Computed values

[GW (G0W0@PBE)] CrRu₃ (Pm3̄m), uniaxial strain ε = +2.4% along [001]: calculated energy band gap = 0.0 eV
[DFT (r2SCAN)] Ca₂FeO₃Cl (P4/nmm), under biaxial strain of -2% in the (001) plane: magnetic moment = 0.7 μB per atom
[DFT-PBEsol] TiMn₄Al (F4̄3m) (remark: doubtful: two programs disagree under PBEsol): reflectance at 589 nm = 64.93 %, extinction coefficient κ (λ = 589 nm) = 4.324, extinction coefficient κ (λ = 193 nm) = 1.951
[DFT-PBEsol] V₃Zn₂ (I4/mmm): E_form = 0.0 eV per atom
[DFT-PBEsol] Nb₇Co₆ (R3̄m), uniaxial strain ε = +1% along [112̄0]: electronic density of states near the Fermi level (within about 0.4 eV) = 1.072 states/eV per atom, strain energy = 1.108 meV atom⁻¹, longitudinal stress in uniaxial tension (+) or compression (−) = 3.049 GPa
[hybrid DFT (HSE06)] HfV₂SiC₄ (P3m1), under an applied pressure of 8 GPa: calculated energy band gap = 0.0 eV
[optB88-vdW] GaScAl2N4 (I-4m2): E_form = -1.4 eV per atom
[DFT-PBEsol] Ru₂PtMn (Pmmm): calculated density = 14.28 g/cm³, average distance from each atom to its closest neighbor = 2.540 Å, unit-cell parameter a = 2.642 Å, b-axis length = 3.717 Å, unit-cell parameter c = 5.354 Å, average distance from the Ru site to its 12 nearest neighbors = 2.650 Å
[DFT (r2SCAN)] tetragonal perovskite SrSnO₃, under an applied pressure of 6 GPa: atomic volume = 13 Å^3/atom; vs lab value: SrSnO3 (Pnma) at ambient pressure: volume 13.07 Å³/atom (diffraction)
[rev-vdW-DF2] W₄S₂Se₅Te (P3m1): E_form = -0.6 eV per atom
[TM] VMoNi₈ (P4/m): electronic density of states near the Fermi level (within about 0.2 eV) = 1.175 states/eV per atom
[DFT (r2SCAN)] MgTe (F4̄3m), under an applied pressure of 1.5 GPa: directionally averaged hole effective mass (harmonic mean) = 0.458 mₑ
[PET-OMAD-S (machine-learned potential)] Sn₃SeTe₂ (P3̄m1), uniaxial strain ε = -0.5% along [0001] (remark: without LO-TO splitting): ω_max(Γ) = 136 cm^-1
[rev-vdW-DF2] VOBr₃ (Aem2): E_form = -1.4 eV per atom
[r²SCAN+D3(BJ)] InGa7Se5S3 (P3m1), -4.5% biaxial strain in the (0001) plane (remark: doubtful): CBM effective mass = 0.69 mₑ
[TM] CaZn₂Ga (R3̄m): E_form = -0.2 eV per atom
[DFT (r2SCAN)] Hf₂MoC₂N (Imm2): calculated density = 11.76 g/cm³, average distance from each atom to its closest neighbor = 2.214 Å, unit-cell parameter a = 3.207 Å, b-axis length = 4.464 Å, unit-cell parameter c = 9.687 Å, average distance from the Mo site to its 6 nearest neighbors = 2.273 Å
[DFT (r2SCAN)] NbPd₆Cu (Amm2), under biaxial strain of +2% in the (010) plane: unit-cell parameter a = 7.895 Å, b-axis length = 5.438 Å, unit-cell parameter c = 16.89 Å, calculated density = 10.92 g/cm³, average distance from each atom to its closest neighbor = 2.715 Å, shortest Pd–X distance (X in the first shell) = 2.696 Å
[MACE-MPA-0 (machine-learned potential)] Sc₂InO (R3̄m): atomic volume = 17 Å^3/atom
[PET-OMat-S (machine-learned potential)] Y₃Ag₄Al₂ (C2/m): E_form = -0.4 eV per atom
[MACE-MPA-0 (machine-learned potential)] HfMo₆P₄ (P6̄m2): E_form = -0.6 eV per atom
[DSH] LuInOSe2 (P4/nmm): calculated energy band gap = 1.5 eV
[DFT (LDA)] Ga₂In₂As₃Sb (P3m1): atomic volume = 27 Å^3/atom
[DFT (LDA)] C₂H₁₀N₂S₅ (P2₁2₁2) (remark: doubtful: it includes the strain energy of another functional's geometry): E_form = -0.3 eV per atom